Calculated properties

formula & space group & case & method & remark & calculated E$_{gap}$ [eV] & experiment \\
\hline
3C-gallium phosphide & - & (110) facet, t$_{film}$ = 7.7 Å & PBE0@PBE & - & 2.53 & bulk GaP (zincblende, F-43m): band gap 2.2 eV (300 K) \\
SnHgCa$_2$ & I4/mmm & - & DFT-PBE & doubtful: the gap is so narrow that the bands may be crossed or inverted & 0.12 & - \\
rock-salt NbC & Fm-3m & (001) surface, 11.1 Å film & optB88-vdW & - & 0.00 & bulk NbC (NaCl type, Fm-3m): band gap 0 eV (a metal, no gap) \\
Mg3P2 & P-3m1 & (11-20) surface, 12.4 Å film & PBEsol+D3 & - & 0.97 & bulk Mg3P2 (Ia-3): band gap 1.6 eV (approximate value) \\
Mg$_4$S$_2$SeTe & P3m1 & - & DFT-HSE06 & - & 2.31 & - \\
HfTiV2O8 & P1 & - & DFT-PBEsol & - & 0.00 & - \\
MoRuGe2 & P21 & (100) surface, 4.9 Å film & DFT-r2SCAN & - & 0.00 & - \\
Cd$_3$MgO$_4$ & Pm & - & HSE06@PBE & - & 1.62 & - \\
lithium zinc thiophosphate (LiZnPS$_4$) & I$\bar{4}$ & (100) facet, t$_{film}$ = 14.3 Å & DFT-PBEsol & - & 2.51 & bulk LiZnPS4 (I-4): band gap 3.38 eV (powder, optical gap) \\
palladium tetrafluoride (PdF$_4$) & I4$_1$md & (100) facet, t$_{film}$ = 9.9 Å & DFT-PBEsol & - & 0.00 & - \\
Ta$_2$LiNaO$_6$ & R3 & - & DFT-r2SCAN & - & 3.47 & - \\
InGaAsBi & R3m & - & PBE0 & - & 0.00 & - \\
indium arsenide (InAs) & - & (110) slab, thickness of about 9 Å, with substitution of the outermost As by N & DFT-PBE & - & 0.20 & - \\
SiGe & Pmma & (100) surface, 7.9 Å film, hydrogen-capped & DFT-PBE & - & 1.29 & Si0.5Ge0.5 (alloy, amorphous): optical gap 1.43 eV (film, hydrogenated a-Si,Ge:H, about 50 at.% Ge, magnetron sputtered, Tauc plot) \\
KBa & Pm-3m & - & r²SCAN+D3(BJ) & - & 0.00 & - \\
Mo$_5$W & C2/m & (100) facet, t$_{film}$ = 7.7 Å & DFT-PBEsol & - & 0.00 & - \\
chalcopyrite silver gallium selenide & - & - & rSCAN & - & 0.74 & band gap 1.7 eV (optical absorption edge) \\
yttrium niobate (YNbO$_4$) & P2$_1$ & - & DFT-r2SCAN & - & 3.18 & YNbO4 (monoclinic fergusonite, C2/c): band gap 4.55 eV (powder, UV-vis diffuse reflectance) \\
TaYBr$_4$Cl$_4$ & P2 & - & HSE06@PBE & - & 2.70 & - \\
W$_2$VSi$_3$Ge$_3$ & Cm & - & DFT-PBEsol & - & 0.00 & - \\
K$_2$BrCl & P4/mmm & - & PBE0 & - & 6.46 & - \\
Al4P2AsSb & R3m & (11-20) surface, 10.1 Å film & DFT-HSE06 & - & 1.06 & - \\
Ag$_3$Li & I4/mmm & (100) facet, t$_{film}$ = 5.9 Å & DFT (LDA) & - & 0.00 & - \\
Ti4PdPtNi2Si4 & Pm & - & revTPSS & - & 0.00 & - \\